Computed values

Crystal, Space group, Case, Theory, Remark, Maximum zone-center phonon frequency (no LO-TO splitting) [cm^-1], measured
Ga2AlP2N, "P3m1, No. 156", -, PET-OMat-S (machine-learned potential), without LO-TO splitting, 662, -
YSc2N3, "P-3m1, No. 164", uniaxial [0001] strain of -2%, r²SCAN, without LO-TO splitting, 641, -
ordered Ge0.25Si0.75, "P3m1, No. 156", "+2% (10-10) biaxial strain, out-of-plane dimension fixed", Tersoff (force field), without LO-TO splitting, 495, "Ge0.25Si0.75 (diamond-type random alloy, Fd-3m): highest zone-centre phonon = 502 cm⁻¹ (film, 300 K, Raman scattering)"
Li2SbNbO6, "R-3, No. 148", -, MACE-MPA-0 (machine-learned potential), without LO-TO splitting, 802, -
Sc3InGa2N6, "P3m1, No. 156", "-3.6% (0001) biaxial strain, out-of-plane dimension fixed", r²SCAN, without LO-TO splitting, 743, -
Fe4Ni, "R-3m, No. 166", -, MEAM (force field), without LO-TO splitting, 255, -
SnO, "Pmn2_1, No. 31", under biaxial strain of +2.4% in the (010) plane, rVV10, without LO-TO splitting, 470, -
TaSbO5, Pmc21, -, PBEsol, without LO-TO splitting, 971, -
ordered Si0.5Ge0.5, "R-3m, No. 166", under biaxial strain of +2% in the (10-10) plane, LDA, without LO-TO splitting, 476, "Si0.5Ge0.5 (diamond-type random alloy, Fd-3m): highest zone-centre phonon = 490 cm⁻¹ (film, 300 K, Raman scattering)"
Ge3Si, P3m1, +5.4% shear strain between [1-100] and [0001], optB86b-vdW, without LO-TO splitting, 386, -
In3Ga2AlN6, "Cm, No. 8", -, PET-OMAD-S (machine-learned potential), without LO-TO splitting, 665, -
ordered Al0.5Ga0.5BP2, "P-42m, No. 111", -, WC, without LO-TO splitting, 668, -
SnBi2S2Te2, "I-4m2, No. 119", -, MACE-MPA-0 (machine-learned potential), without LO-TO splitting, 226, -
AlNbO4, "P-4m2, No. 115", -, PBEsol, without LO-TO splitting, 719, -
marcasite FeTe2, -, -, r²SCAN, without LO-TO splitting, 270, -
HfTe2, P-3m1, "-4.5% uniaxial strain along [1-100], other dimensions held", optB88-vdW, without LO-TO splitting, 180, -
KScHf2O6, "I-42m, No. 121", -, PBEsol, without LO-TO splitting, 812, -
CdZn3S4, P3m1, +0.75% biaxial strain in the (10-10) plane, PBE, without LO-TO splitting, 321, -
LaSc2AlO6, "R32, No. 155", -, MACE-MPA-0 (machine-learned potential), without LO-TO splitting, 669, -
In2AlAs3, I-4m2, -, r²SCAN, without LO-TO splitting, 350, -
GeSiP2O, Cc, -, PBEsol, without LO-TO splitting, 832, -
WMoS2Se2, Pm, -, GFN1-xTB (tight binding), without LO-TO splitting, 394, -
YGa3N4, "P3m1, No. 156", -, PBEsol, without LO-TO splitting, 719, -
Ge7C, "P3m1, No. 156", -, SevenNet-0 (machine-learned potential), doubtful: it relaxed to a cell whose proportions differ from the given one's by over 8%; without LO-TO splitting, 537, -
AgBiS2, "R-3m, No. 166", -, PBE+D3(BJ), without LO-TO splitting, 251, -
IrO2, "P4_2/mnm, No. 136", under biaxial strain of -1.5% in the (001) plane, vdW-DF-C09, without LO-TO splitting, 804, "unstrained IrO2 (rutile, P42/mnm): highest zone-centre phonon = 752 cm⁻¹ (A1g, highest of Raman-active modes only, Raman scattering)"
Li2CdSnS4, Pmn21, +1.2% biaxial strain in the (001) plane, PBEsol, without LO-TO splitting, 388, -
MoS2, -, "sheet, +1.5% biaxial strain in its plane", REBO (force field), without LO-TO splitting, 499, -
2H-GaSb, -, shear strain of +1.12% between the [1-100] and [11-20] directions, PBEsol, without LO-TO splitting, 220, "GaSb (F-43m): highest zone-centre phonon = 226 cm⁻¹ (by Raman scattering, on a bulk sample)"
MnCo7, P4/mmm, -, MEAM (force field), without LO-TO splitting, 245, -
1T-TiSe2, "P-3m1, No. 164", -, PBE+D3(BJ), without LO-TO splitting, 313, -
Ir2TlGe2, "P-3m1, No. 164", -, PBEsol, without LO-TO splitting, 281, -